DFT results

Task: estimate the PBEsol+DMFT result for SrNbNO2 (P4mm, No. 99) (lattice fixed to that of BaNbNO2).
Answer: largest long-lived d-shell local moment in the paramagnetic state 0.029 Bohr magnetons and largest instantaneous d-shell moment m_inst 1.458 Bohr magnetons

Q: What does PET-OMat-S (machine-learned potential) give for Ag2Au3Zn (P4/mmm, No. 123)?
A: The lowest zone-centre optic mode frequency (negative when imaginary) is 43.46 cm-1.

Q: What does PBEsol+D3(BJ) give for SrCaSn2O6 (Amm2)?
A: The volume per atom is 12.4 Å3/atom.

Q: What does PBEsol give for CsAg2Br3 (Immm)?
A: The volume per atom is 30.8 Å3/atom.

Task: estimate the rVV10 result for CeNI (P4/nmm, No. 129).
Answer: elastic stiffness c13 18.70 GPa, elastic stiffness c33 33.24 GPa, elastic stiffness c44 14.01 GPa and Poisson's ratio ν_H in the Hill approximation 0.232

Q: What does HSE06+D3(BJ) give for Sc3AsS2Se4 (Cm) (+0.75% uniaxial strain along [010]) (remark: without LO-TO splitting)?
A: The top zone-centre optical mode is 342 cm-1.

Task: estimate the optB88-vdW result for TiIn (Pmma, No. 51).
Answer: volume per atom 19.3 Å3/atom

Q: What does r2SCAN give for Ta4W (R-3m, No. 166)?
A: The volume per atom is 17.5 Å3/atom.

Task: estimate the PET-MAD-S 1.6 (machine-learned potential) result for RhSn2 (Fm-3m) (+2% biaxial strain in the (001) plane) (remark: without LO-TO splitting).
Answer: top zone-centre optical mode 156 cm-1

Task: estimate the HSE06 result for KZn2BO3Cl2 (R32, No. 155) ((0001) in-plane biaxial strain of +1.5%).
Answer: calculated energy gap 5.54 eV
Measurements on unstrained KZn2BO3Cl2 (R32) find an optical gap of 6.39 eV (UV absorption).

Q: What does r2SCAN give for 10H-carborundum (P3m1, No. 156) (+1% [0001] uniaxial strain, lateral dimensions fixed) (remark: without LO-TO splitting)?
A: The top zone-centre optical mode is 947 cm-1.
As measured, unstrained SiC (3C (zinc blende), F-43m) has a highest zone-centre phonon of 797.5 cm⁻¹ (292 K, FTIR reflectance).

Q: What does MS-PBEl give for LaTaAs (P4/nmm, No. 129)?
A: The calculated energy gap is 0.00 eV.

Q: What does vdW-DF-cx give for NaGeSb (P63mc) (remark: doubtful: the gap is so narrow that the bands may be crossed or inverted)?
A: The calculated minimum vertical band gap is 0.361 eV.

Q: What does PBEsol0 give for MgCd3STe3 (Amm2) (on the lattice of MgZn3STe3)?
A: The calculated minimum vertical band gap is 2.375 eV.

Task: estimate the PBEsol result for Ir2CuAl4 (R-3m).
Answer: lowest zone-centre optic mode frequency (negative when imaginary) 70.81 cm-1

Q: What does vdW-DF-cx give for OsOCl2 (Immm)?
A: The E_f is -1.04 eV atom⁻¹.